DFT results

- Sc3In2GaN6 [P3m1, trigonal]: LDA mean electron mass 0.27 electron masses
- Si2Ge3C7 [Cm, monoclinic]: LDA density of states within about 0.4 eV of the Fermi level 0.130 states/eV per atom
- ScMo2Ga4 [I4/mmm], (101) surface, 8.2 Å film: PBEsol work function 4.67 eV
- cubic BaF2 [Fm-3m, cubic], Cs substitutional on Ba (Cs_Ba), Cs doping level: 25%: BLYP net spin moment of the cell 1 μB, largest spin moment on one atom 0.119 μB
- Hf2CN [Pmmn, orthorhombic], (010) surface, 9.2 Å thick film: PBEsol (remark: doubtful: it includes the strain energy of another functional's geometry) surface energy 1.83 J/m²
- Zr2S2SeTe [Pm, monoclinic], isolated sheet, 2 monolayers: r2SCAN+D3(BJ)-ATM ionization potential 5.31 eV
- 2H-AlP, (11-20) surface, 5.8 Å thick film: WC electron affinity 4.54 eV
- BaSrZrTiO6 [Pm, monoclinic]: rigid-ion Morse (force field) (remark: doubtful: the cell and its end members may not have kept one structure) energy of mixing from BaSrTi2O6 and BaSrZr2O6 in the Amm2 structure 1.017 meV/atom
- SrScB4C4 [P4/m, tetragonal], W substitutional on Sc (W_Sc), substituted fraction x = 1/4: optB88-vdW density of states within about 0.4 eV of the Fermi level 0.070 states/eV per atom
- Hf2ZrNb2S10 [Cm, monoclinic], isolated sheet, 2 monolayers: PBE+D3(BJ) cleavage energy 0.50 J/m²
- BC2As [Pmm2, orthorhombic], neutral vacant B site (Va_B), biaxial ε∥ = +1% on (100), 32 atoms/cell: PBEsol density of states within about 0.4 eV of the Fermi level 0.114 states/eV per atom
- GaSe, isolated sheet: LAK ionization potential 6.18 eV
- HfSn3O8 [Cmmm, orthorhombic], (010) surface, 10.3 Å thick film: r2SCAN (remark: doubtful: it includes the strain energy of another functional's geometry) surface energy 1.44 J/m²
- KCl, (001) surface, 15.6 Å thick film: PBE+D3 theoretical smallest direct gap 5.107 eV [lab value: bulk KCl (Fm-3m): band gap 8.5 eV]
- GaP, (110) surface, 17.5 Å thick film: revPBE surface energy 0.65 J/m² [lab value: surface energy 1.9 J/m² (zinc-blende, (110) face)]
- In4Sb3As [P-43m], neutral Cu interstitial, 32-atom cell, from the pure elements: PBEsol (remark: doubtful) defect formation energy 1.13 eV
- HfZr2N3 [C2/m], O substituting for N (site 1 of 2), 16.7% O: PBE density of states within about 0.4 eV of the Fermi level 0.331 states/eV per atom
- BaCu2PAs [I4mm, tetragonal], (100) surface, 6.1 Å thick film: LDA (remark: doubtful) density of states within about 0.2 eV of the Fermi level 0.608 states/eV per atom
- ZrSiN2O [Cm, monoclinic]: LDA hole mass (harmonic mean over directions) 1.441 m_e
- InGa5P2As4 [Pm, monoclinic]: PBEsol theoretical widest gap near the Fermi level 0.537 eV, theoretical gap between filled and empty levels 0.537 eV
- Mo3SSe4Te [Cm, monoclinic]: PET-OMat-S+D3(BJ) (machine-learned potential) energy of formation -0.66 eV per atom
- PbHgSe2 [R3m], sheet, 2 layers: LDA (remark: doubtful) electron affinity 4.98 eV
- TiSi2-type TiGe2: PET-OMat-S (machine-learned potential) energy of formation -0.43 eV per atom
- Fe3Co2Pt [P4/mmm, tetragonal]: r2SCAN density of states within about 0.2 eV of the Fermi level 0.480 states/eV per atom, spin polarisation near the Fermi level -46.12 %, largest spin moment on one atom 3.163 μB
- Ga2AlPAs2 [Cm], (010) surface, 7.9 Å film: PBEsol+D3(BJ) ionization potential 5.27 eV
- Sr2InSbN4 [C2/m]: PBE lattice constant a 11.77 Å, lattice constant b 3.453 Å, lattice constant c 5.950 Å, density 6.539 g/cm³, mean distance to the nearest neighbour 2.336 Å, β of the conventional cell 100.7 °
- BaMn2Sb2 [I4/mmm, tetragonal], La substitutional on Ba (La_Ba), substituted fraction x = 1/5: PET-OMat-S (machine-learned potential) (remark: doubtful: it relaxed to a cell whose proportions differ from the given one's by over 8%) substitution energy 0.19 eV
- D023 ZrAl3 [I4/mmm, tetragonal], (100) surface, 4.0 Å thick film: PBEsol surface energy 1.87 J/m²
- Sc5InN6 [P-3m1, trigonal], Sn substitutional on In (Sn_In), substituted fraction x = 1/4: MACE-MPA-0 (machine-learned potential) substitution energy 0.49 eV
- NiCuAl2 [P4/mmm], Pt substituting for Ni, 25% Pt: LDA density of states within about 0.4 eV of the Fermi level 0.256 states/eV per atom
- AgCuZn2 [P4/mmm, tetragonal], (110) surface, 8.5 Å thick film: PBE surface energy 0.96 J/m²
- B2NP, slab cut parallel to the (11-20) plane, ~7 Å thick, indexed on the ordered crystal's axes: HSE06@PBE theoretical band gap 0.98 eV